Calculated properties

formula, space group, system, method, remark, volume [A^3/atom], experiment
HfTiO4, I-4m2, -1% uniaxial strain along [001], GGA-PBE, -, 12.9, -
CsYTi2O6, "P4/mmm, no. 123", 5 GPa, GGA-PBE, -, 12.1, -
fcc Fe, "Fm-3m, no. 225", -, EAM (force field), not the ground state, 11.9, volume = 11.89 Å³/atom (diffraction)
ScAlN2, "P4/mmm, no. 123", -, GGA-PBE, -, 10.2, -